Simulation summary

Compound, Space group, System, Functional, Remark, Cell volume per atom [A^3/atom], experiment
Cs2ZrBr3Cl3, "P1, No. 1", -, DFT (LDA), -, 29, -
MgTaSb, P4/nmm, -, hybrid DFT (HSE06), -, 21, -
Ni2CuAl2, "P3m1, No. 156", -, MS-PBEl, -, 13, -
TiZn, "P4/nmm, No. 129", -, PET-MAD-S 1.6 (machine-learned potential), -, 16, -
Mg2Bi2S4IBr, Cm, -, hybrid DFT (HSE06), -, 25, -
PtS, P42/mmc, -, DFT (PBEsol), -, 18, volume = 18.36 Å³/atom (diffraction)
CdS, "P63mc, No. 186", -, MACE-MPA-0 (machine-learned potential), -, 26, CdS (F-43m): volume = 24.81 Å³/atom (diffraction)
Pd3In, "R-3m, No. 166", -, PET-OMat-S (machine-learned potential), -, 16, -
Hf4CuN2S, "P-6m2, No. 187", -, r2SCAN+SOC, -, 15, -
Fr3CsPt2H4, "Amm2, No. 38", -, PET-MAD-S 1.6 (machine-learned potential), doubtful: it relaxed to a cell whose proportions differ from the given one's by over 8%, 29, -
InLaYAl, "F-43m, No. 216", -, DFT (r2SCAN), -, 27, -
L10 PtPd, "P4/mmm, No. 123", -, PET-MAD-S 1.6 (machine-learned potential), -, 15, -
SeOCl2, "P21/m, No. 11", -, optB86b-vdW, -, 24, -
V3Cr5, "P4/mmm, No. 123", -, HISS+SOC, -, 12, -
MgZnO2, "P-6m2, No. 187", under an applied pressure of 4.5 GPa, PET-OMat-S (machine-learned potential), -, 11, -
YRu2P2, "I4/mmm, No. 139", -, TM, -, 15, -
K2TeO4, "I4/mmm, No. 139", -, r2SCAN+D3(BJ), -, 15, K2TeO4 (Pnma): volume = 18.52 Å³/atom (diffraction)
Hg5SSe4, I4/mmm, -, SevenNet-l3i5 (machine-learned potential), -, 24, -
La6As2SbBi3, "C2/m, No. 12", -, DFT (r2SCAN), -, 34, -
LaRhNiZn, R3m, -, DFT (PBEsol), -, 19, -
Ba2LuSbO6, "Fm-3m, No. 225", -, optB88-vdW, -, 15, -
α-cristobalite SiO2, P41212, +1% biaxial strain in the (001) plane, non-SCC DFTB (tight binding), -, 14, unstrained SiO2 (P41212): volume = 14.27 Å³/atom (diffraction)
Cs2YScS4, "P-3m1, No. 164", -, PET-OMat-S (machine-learned potential), -, 28, -
CuCd2GaSe4, "I-4, No. 82", "biaxial ε_∥ = -1.2%, (110) plane", DFT (r2SCAN), -, 25, -
BaCaPd2Al4, "Amm2, No. 38", -, DFT (r2SCAN), -, 23, -
PbZn3Se2Te2, "Cm, No. 8", -, PBEsol+D3(BJ), -, 27, -
CaCu3, R-3m, -, DFT (r2SCAN), -, 18, -
Ag3Cu, Pm-3m, -, EAM (force field), -, 16, -
HfCoP, "P-62m, No. 189", -, MACE-MPA-0 (machine-learned potential), -, 14, -
K4Rb2Au4BrCl, I-4m2, -, PET-OMat-S (machine-learned potential), -, 33, -
Sc2AgC, "R-3m, No. 166", -, MACE-MPA-0 (machine-learned potential), -, 17, -
NaAg3SiSe4, "P-43m, No. 215", -, DFT (LDA), -, 28, -